Simulation summary

formula; symmetry; case; functional; remark; V/N [Å³/atom]; experiment
Cd3HgSTe3; Pm; +1% biaxial strain in the (100) plane; RPBE; -; 35; -
w-BN; P63mc; -1.5% biaxial strain in the (0001) plane; non-SCC DFTB (tight binding); -; 6; unstrained BN (F-43m): volume 5.91 Å³/atom (diffraction)
orthorhombic Co1 Rh1; Cmmm, No. 65; -; PET-OMat-S (machine-learned potential); -; 13; -
rhombohedral Cl1 Li4 P1; R-3m, No. 166; -1.5% biaxial strain in the (0001) plane; PBEsol; -; 17; -
GaAl3B2As6; Cm; -1% biaxial strain in the (001) plane; PBE; -; 20; -
ReGe2; C2/m; -; r2SCAN; -; 16; -
tetragonal Al6 Ti1 W1; P4/mmm, No. 123; -0.8% biaxial strain in the (001) plane; PET-OMAD-S (machine-learned potential); -; 15; -
InGa3Al2As6; P3m1; -0.5% biaxial strain in the (11-20) plane; PBEsol; -; 23; -
AlN (aluminum nitride); -; +2.4% uniaxial strain along [0001]; SevenNet-0 (machine-learned potential); -; 11; unstrained AlN (P63mc): volume 10.43 Å³/atom (diffraction)
Fe3CoPdNi; Amm2; -0.75% uniaxial strain along [001]; MACE-MPA-0 (machine-learned potential); -; 12; -
orthorhombic Hf1 O6 Si2; C222, No. 21; -0.8% biaxial strain in the (100) plane; PBEsol; -; 17; -
orthorhombic Nb1 O4 V1; Cmmm, No. 65; +3% biaxial strain in the (010) plane; PET-OMat-S (machine-learned potential); -; 12; -
rhombohedral Cl1 Cu1 Ga1 P1; R3m, No. 160; +3% uniaxial strain along [0001]; PET-MAD-S 1.6 (machine-learned potential); -; 21; -
cubic Al1 Bi1 Ca2 O6; Fm-3m, No. 225; at 6 GPa; PBEsol; -; 12; -
hexagonal GaTe (gallium(II) telluride); P6_3mc, No. 186; -; PBE+D3; -; 31; GaTe (C2/m): volume 29.94 Å³/atom (diffraction)
tetragonal Cu5 Ni1; P4/mmm, No. 123; -; PBEsol; -; 11; -
wurtzite indium(III) arsenide; -; -; PBE; -; 29; InAs (F-43m): volume 27.79 Å³/atom (diffraction)
Sr2HfTiO6; Pmm2; -; PBEsol; -; 13; -
tetragonal ordered In0.75Ga0.25S; I422, No. 97; at 0.5 GPa; PET-OMat-S (machine-learned potential); -; 25; -
hexagonal Mo1 Nb1 S4; P-6m2, No. 187; -0.75% uniaxial strain along [11-20]; PBE+D3(BJ); -; 18; -
antiperovskite Ca3AuN; -; -; SevenNet-l3i5 (machine-learned potential); -; 23; volume 22.42 Å³/atom (diffraction)
CuZn2GaSe4; R3m; +2% biaxial strain in the (0001) plane; LDA; -; 22; -
antifluorite K2PtCl6; Fm-3m; -; PET-OMat-S (machine-learned potential); -; 28; volume 24.95 Å³/atom (8 K, diffraction)
tetragonal La1 Mn1 P1 S1; P4/nmm, No. 129; at 8 GPa; MACE-MPA-0 (machine-learned potential); doubtful: it relaxed to a cell whose proportions differ from the given one's by over 8%; 17; -
cubic tungstic oxide; -; -; PBE; -; 14; WO3 (P21/c): volume 13.22 Å³/atom (diffraction)
tetragonal ordered Al0.75In0.25N; I4/mmm, No. 139; -1.2% uniaxial strain along [001]; SevenNet-l3i5 (machine-learned potential); -; 10; -
rhombohedral ordered Li3Cd0.5Zn0.5; R-3m, No. 166; -2.4% biaxial strain in the (0001) plane; TPSS; -; 17; -
orthorhombic ordered PbCdSe0.5Te1.5; Pmmm, No. 47; -; r2SCAN; -; 30; -
hexagonal C2 Si1 Zr1; P6_3mc, No. 186; -; PBE; -; 13; -
SrCaSn2O6; P4/mmm; -; PBE; -; 14; -
tetragonal ordered Ga0.5Al0.5P; P-4m2, No. 115; -0.8% biaxial strain in the (100) plane; RPBE+D3; -; 21; -
tetragonal ordered Hf0.25Zr0.5Ti0.25O2; P-42m, No. 111; +0.75% biaxial strain in the (001) plane; PET-OMat-S+D3(BJ) (machine-learned potential); -; 11; -